InS (Fm$\bar{3}$m, No. 225) was studied in PBE+D3(BJ), where its atomic volume equals 22.0 Å³/atom. When InS (Pnnm) is measured, the volume is 23.29 Å³/atom (diffraction).
CuY$_{2}$NaS$_{4}$ (Cmcm, No. 63) (+1.5% strain applied along the [001] axis) was studied in DFT-PBEsol, where its total energy per atom referenced to zero strain equals 1.231 meV atom⁻¹ and its uniaxial stress (tension positive) equals 1.262 GPa.